{"compound": "GaInAg2Te4", "space_group": "I-42m, no. 121", "method": "PET-OMat-S (machine-learned potential)", "average volume per atom [Å^3/atom]": 33.4}
{"compound": "CdMgSSe", "space_group": "P6_3mc, no. 186", "method": "HISS", "calculated VBM–CBM gap [eV]": 2.78}
{"compound": "NiYSi", "space_group": "P6_3/mmc, no. 194", "method": "HSE06 hybrid DFT", "remark": "without LO-TO splitting", "top zone-centre optical mode [1/cm]": 361}
{"compound": "CsLiTe", "space_group": "P4/nmm", "method": "HSE06 hybrid DFT", "calculated VBM–CBM gap [eV]": 3.06}
{"compound": "FeKCsGeTe4", "space_group": "I222, no. 23", "method": "PBE0-1/3", "total magnetic moment per atom [Bohr magnetons per atom]": 0.50}
{"compound": "FeCa4", "space_group": "Pm-3m, no. 221", "method": "r2SCAN meta-GGA", "electronic density of states near the Fermi level (within about 0.2 eV) [states/eV per atom]": 0.654, "spin polarisation in the vicinity of the Fermi level [%]": -12.93, "highest spin magnetic moment among all atomic sites [μ_B]": 2.824}
{"compound": "MnScAsO", "space_group": "P4/nmm, no. 129", "system": "ε_biax = +1% in the (001) plane, all other strains zero", "method": "PBEsol+DMFT", "max. long-lived d moment (PM state) [μ_B]": 3.298, "maximum instantaneous local moment of a d shell [μ_B]": 3.515}
{"compound": "SiB", "space_group": "R3m, no. 160", "method": "DFT (PBEsol)", "ρ_0λ within the basal plane [10⁻¹⁶ Ω m²]": 6.290, "bulk resistivity × MFP, c direction [10⁻¹⁶ Ω m²]": 6.078}
{"compound": "WTaCN", "space_group": "Pmn2_1, no. 31", "method": "mBEEF", "calculated VBM–CBM gap [eV]": 0.00}
{"compound": "BiSb3Te6", "space_group": "Cm, no. 8", "method": "HSE06+D3(BJ)", "calculated VBM–CBM gap [eV]": 0.39, "experiment": "BiSb3Te6 (alloy, R-3m): band gap 0.17 eV (FTIR absorption edge)"}
{"compound": "In2Mg3", "space_group": "P-3m1, no. 164", "method": "PET-MAD-S 1.6 (machine-learned potential)", "C11 [GPa]": 49.15, "C12 [GPa]": 41.94, "C13 [GPa]": 26.07, "C33 [GPa]": 63.98, "C44 [GPa]": 0.40}
{"compound": "ZnW2O4", "space_group": "Fd-3m, no. 227", "system": "biaxial ε_∥ = -0.75%, (111) plane", "method": "DFT (PBEsol)", "average volume per atom [Å^3/atom]": 10.9}